First-principles data

## Hf2SnGeO8 (I-4m2), +2.25% shear strain between [110] and [001]
PBEsol results
effective mass of electrons: 0.41 m_0

## TiAl₅TaCr₂ (Cm, #8)
r2SCAN results
calculated bandgap energy: 0.00 eV

## C4H5N3Se5 (P-1)
rVV10 results
remark: doubtful: the cell isn't fully relaxed
lowest zone-center optical phonon frequency (negative if imaginary): 29.46 1/cm

## MgAl2SiO6 (R-3)
r2SCAN results
atomic volume: 8.9 Å3/atom

## γ-GaSe (R3m), +1% uniaxial strain along [11-20]
TASK results
calculated bandgap energy: 2.18 eV
experiment: unstrained GaSe (R3m): band gap 2.0 eV

## MgAg2SiTe4 (I-42m), -0.5% uniaxial strain along [110]
M08-SO results
calculated lowest direct bandgap: 2.999 eV

## TaVO5 (P-1)
PBEsol results
atomic volume: 11.0 Å3/atom
experiment: TaVO5 (Pnma): volume 16.19 Å³/atom (diffraction)

## C₁₃H₁₁Br₂N₂Sb (Cm, #8)
r2SCAN results
remark: doubtful: two programs disagree under PBEsol
atomic volume: 13.1 Å3/atom
experiment: volume 12.23 Å³/atom (120 K, diffraction)

## Ba₂Cr₄As₄N (Pmmm, #47), AFM stacking of FM (100) layers
r2SCAN results
N(E) within ~0.4 eV of EF: 0.312 states/eV per atom
spin polarisation near the Fermi level: -33.01 %
largest local spin magnetic moment μ_spin: 3.462 μ_B
total energy with respect to the ferromagnetically initialized calculation: -151.4 meV per Cr atom

## Cu2BiScSe4 (I-42m)
HSE06 results
calculated bandgap energy: 1.47 eV

## stannite-type Cu₂HgSiTe₄, under 3 GPa
MACE-MPA-0 (machine-learned potential) results
atomic volume: 27.5 Å3/atom

## GaAl₄P₄As (R3m, #160), under +3.6% shear between [0001] and [112̄0]
r2SCAN results
hole effective mass mh* harmonically averaged over directions: 0.349 m_0
median energy of optical transitions: 5.091 eV
strain energy per atom: 3.844 meV atom⁻¹
shear stress component: 1.635 GPa

## BeHg₂Se₂Te (P3m1, #156)
r2SCAN results
atomic volume: 27.1 Å3/atom

## CsRb₃Gd₄O₈ (R3̄m, #166)
PBEsol results
effective mass of electrons: 0.53 m_0

## Mg₄Hg₂SeTe₅ (Cm, #8)
MACE-MPA-0 (machine-learned potential) results
remark: without LO-TO splitting
top zone-centre optical mode: 265 1/cm

## Zr₄PbC₂Se (P6̄m2, #187), cell parameters taken from Zr₄SnC₂Se
PBEsol results
N(E) within ~0.2 eV of EF: 0.353 states/eV per atom
Voigt–Reuss–Hill shear modulus: 96.25 GPa
Young's modulus E in the Hill approximation: 238.6 GPa
C11: 266.2 GPa
C12: 78.23 GPa
C13: 103.0 GPa

## C34H42N6NiS4 (P-1)
rVV10 results
remark: doubtful: the cell isn't fully relaxed; without LO-TO splitting
top zone-centre optical mode: 3155 1/cm

## Rh₄Cu₆NiRu (P1̄, #2)
PBEsol results
calculated bandgap energy: 0.00 eV

## Cs₂YScO₄ (P3̄m1, #164)
vdW-DF3-opt2 results
hole effective mass mh* harmonically averaged over directions: 1.198 m_0

## CaAuBi (P6₃mc, #186), +3% biaxial strain parallel to (0001)
r2SCAN results
cell parameter a: 4.953 angstrom
length of lattice vector c: 7.709 angstrom
theoretical density: 9.046 g cm⁻³
average nearest-neighbour interatomic distance: 3.032 angstrom
min. Au–1NN distance: 2.981 angstrom
longest Au–neighbour distance in the first coordination sphere: 3.133 angstrom

## Nb₃TeI₇ (P3m1, #156)
LDA results
remark: doubtful: it includes the strain energy of another functional's geometry
formation energy from the elements: -0.91 eV per atom

## AgCuCl₆ (R3̄, #148)
SevenNet-l3i5 (machine-learned potential) results
remark: doubtful: it relaxed to a cell whose proportions differ from the given one's by over 8%
atomic volume: 25.2 Å3/atom

## Ir₂SnB₂ (I4/mmm, #139)
SCAN results
remark: doubtful: it includes the strain energy of another functional's geometry
formation energy from the elements: -0.08 eV per atom

## WHfS₂Te₂ (P3̄m1, #164), -1% biaxial strain parallel to (0001)
rev-vdW-DF2 results
N(E) within ~0.4 eV of EF: 0.428 states/eV per atom
direction-averaged in-plane stress σip (positive for tension): -1.584 GPa

## Co₂Pt₂Ni₃Al₇ (P4/mmm, #123), cell parameters taken from Ir₂Pt₂Ni₃Al₇
HISS results
calculated bandgap energy: 0.00 eV

## Ga3AlPSb3 (R3m)
PBEsol results
formation energy from the elements: -0.14 eV per atom

## Zr₂OsSi₂ (C2/m, #12)
PBEsol results
formation energy from the elements: -0.90 eV per atom

## C₃₄H₂₆ (P1̄, #2), under 1.5 GPa
DD-RSH-CAM results
calculated bandgap energy: 2.89 eV

## NiIn₂O₄ (Imma, #74), cell parameters taken from NiGa₂O₄
HSE06 results
net magnetic moment μ: 0.29 μ_B/atom

## Au₇Ag₂In₂ (Immm, #71)
SCAN+rVV10 results
remark: doubtful: it includes the strain energy of another functional's geometry
formation energy from the elements: -0.15 eV per atom

## HgGeSe (Pmn2₁, #31)
r2SCAN results
remark: doubtful: it relaxed to a cell whose proportions differ from the given one's by over 8%
atomic volume: 27.5 Å3/atom

## Y₄LuP₅ (I4/m, #87), +3% (001) biaxial strain, out-of-plane dimension fixed
WC results
N(E) within ~0.2 eV of EF: 0.104 states/eV per atom